{"formula": "Ge2Ni2Zr(100)", "sg": "P4/nmm", "case": "5.7 Å film", "xc": "PET-OMat-S (machine-learned potential)", "γ_surf [J m-2]": 1.40}
{"formula": "MnNi3S4", "sg": "P-43m", "case": "Cr substituting for Mn, 1 in 4", "xc": "PBEsol", "electronic density of states near the Fermi level (within about 0.4 eV) [states/eV per atom]": 0.672}
{"formula": "AsGa3P2", "sg": "Cc", "xc": "HSE06", "a [Å]": 6.779, "lattice parameter b [Å]": 11.74, "lattice constant c [Å]": 6.777, "theoretical density [g/cm3]": 4.518, "mean nearest-neighbour (NN) spacing [Å]": 2.379, "angle between the a and c axes of the conventional cell [deg]": 109.4}
{"formula": "SnTaTi(001)", "sg": "I4/mmm", "case": "7.3 Å film", "xc": "r2SCAN", "work function [eV]": 4.13}
{"formula": "Ag2PdO2", "sg": "C2/m", "case": "neutral Ag vacancy, 35-atom cell, from the pure elements", "xc": "r2SCAN", "ΔE_f [eV]": 0.97}
{"formula": "hexagonal tungsten silicide", "case": "As-on-Si substitution (As_Si), 1 in 18", "xc": "N12", "substitution energy [eV]": 1.72}
{"formula": "Cu3NiSi2Sr2", "sg": "P3m1", "case": "neutral Si-on-Cu antisite (Si_Cu) (site 2 of 3), 32-atom cell, from the pure elements", "xc": "BEEF-vdW", "remark": "doubtful: it includes the strain energy of another functional's geometry", "ΔE_f [eV]": -0.26}
{"formula": "Cd2HgMg3Te6", "sg": "P3m1", "case": "neutral Cd-on-Mg antisite (Cd_Mg) (site 3 of 3), 48-atom cell", "xc": "RS-DDH", "theoretical width of the largest electronic gap close to E_F [eV]": 1.432, "theoretical energy of the lowest unoccupied state relative to the highest occupied state [eV]": 1.432}
{"formula": "Hf2MoSi2Ta", "sg": "Pmc2_1", "case": "Zr-on-Ta substitution (Zr_Ta), 1 in 4", "xc": "r2SCAN+D3(BJ)", "electronic density of states near the Fermi level (within about 0.4 eV) [states/eV per atom]": 0.328}
{"formula": "InSn2Te3", "sg": "P-3m1", "xc": "LDA", "electronic density of states near the Fermi level (within about 0.2 eV) [states/eV per atom]": 0.430}
{"formula": "TaMn2Ge", "sg": "Fm-3m", "case": "(110) surface, 8.3 Å film", "xc": "WC", "total magnetic moment per atom [μB per atom]": 1.11}
{"formula": "Br6Li2U(110)", "sg": "C2/m", "case": "11.3 Å film", "xc": "N12", "ionization potential [eV]": 5.28}
{"formula": "Cr3S8Ta", "sg": "R-3m", "case": "neutral S-site vacancy (V_S) (next to 3 Cr), 24-atom cell", "xc": "PBEsol+DMFT", "maximum long-time d-shell magnetic moment in the paramagnetic phase [Bohr magnetons]": 2.775, "instantaneous d-shell moment (maximum over sites) [Bohr magnetons]": 3.116}
{"formula": "L12 FePd3", "case": "Mn-on-Fe substitution (Mn_Fe), 1 in 8", "xc": "PET-OMat-S (machine-learned potential)", "substitution energy [eV]": -0.64}
{"formula": "CoNi6Pt5(001)", "sg": "Immm", "case": "5.6 Å film", "xc": "PBEsol", "electronic density of states near the Fermi level (within about 0.2 eV) [states/eV per atom]": 1.491, "spin polarisation in the vicinity of the Fermi level [%]": -52.17, "maximum site-projected spin moment [Bohr magnetons]": 2.006}
{"formula": "Sc4C2SSe", "sg": "P-6m2", "case": "(11-20) surface, 5.2 Å film", "xc": "PBEsol", "conduction band minimum below the vacuum level [eV]": 3.59}
{"formula": "MoSn2", "sg": "I4/mcm", "case": "neutral Mo-on-Sn antisite, 24-atom cell", "xc": "r2SCAN", "electronic density of states near the Fermi level (within about 0.4 eV) [states/eV per atom]": 0.539}
{"formula": "Ag2Ga2GeO6", "sg": "C2/m", "xc": "r2SCAN", "enthalpy of formation [eV atom⁻¹]": -1.51}
{"formula": "AlCoMn2", "sg": "F-43m", "xc": "WC", "remark": "doubtful: the moment doesn't fit the electron count, so bands are partly filled on this k-mesh", "theoretical energy of the lowest unoccupied state relative to the highest occupied state [eV]": 0.000}
{"formula": "Ca8Mg2Rh", "sg": "C2/m", "xc": "r2SCAN", "minimum interatomic distance [Å]": 2.788}
{"formula": "F6Fr2InNa(110)", "sg": "Fm-3m", "case": "6.4 Å film", "xc": "HISS", "ionization potential [eV]": 9.53}
{"formula": "Ca2I6Pb", "sg": "P-31m", "case": "sheet, 3 layers", "xc": "HSE06+D3", "energy of cleavage [J m-2]": 0.12}
{"formula": "CrMo7", "sg": "R-3m", "xc": "r2SCAN", "a [Å]": 8.812, "lattice constant c [Å]": 10.82}
{"formula": "BGe2Ru2Sr", "sg": "P4/mmm", "case": "neutral Sr-site vacancy (V_Sr), 24-atom cell", "xc": "TASK", "electronic density of states near the Fermi level (within about 0.4 eV) [states/eV per atom]": 0.184}
{"formula": "CoTa(110)", "sg": "Cmcm", "case": "8.5 Å film", "xc": "r2SCAN+SOC", "electronic density of states near the Fermi level (within about 0.2 eV) [states/eV per atom]": 0.993}
{"formula": "PdF3 (palladium(II) hexafluoropalladate(IV))", "sg": "P321", "xc": "PBEsol", "enthalpy of formation [eV atom⁻¹]": -1.20, "observed": "PdF3 (R-3): formation enthalpy = -482 kJ/mol"}
{"formula": "Cd4SeTe4Zn(100)", "sg": "I-4m2", "case": "4.5 Å film", "xc": "optPBE-vdW", "remark": "doubtful: it includes the strain energy of another functional's geometry", "γ_surf [J m-2]": 0.29}
{"formula": "FeNi6Pt2", "sg": "C2/m", "xc": "PBEsol", "enthalpy of formation [eV atom⁻¹]": -0.06}
{"formula": "AsMnRu2", "sg": "P4/mmm", "case": "neutral As-on-Ru antisite (As_Ru), 32-atom cell", "xc": "r2SCAN", "electronic density of states near the Fermi level (within about 0.4 eV) [states/eV per atom]": 0.535, "spin polarisation in the vicinity of the Fermi level [%]": 54.71, "net spin magnetic moment per cell [Bohr magnetons]": 30.88, "maximum site-projected spin moment [Bohr magnetons]": 3.680}
{"formula": "CoCuNi(110)", "sg": "P4mm", "case": "5.2 Å film", "xc": "HISS", "work function [eV]": 4.27}
{"formula": "AgInSe3Zn", "sg": "Cm", "xc": "sX-LDA", "theoretical band gap E_g [eV]": 0.79}
{"formula": "Pb5Sn3Te8", "sg": "Cmmm", "case": "neutral Pb-site vacancy (V_Pb) (site 1 of 3), 32-atom cell, from the pure elements", "xc": "optB86b-vdW", "remark": "doubtful: it includes the strain energy of another functional's geometry", "ΔE_f [eV]": 1.96}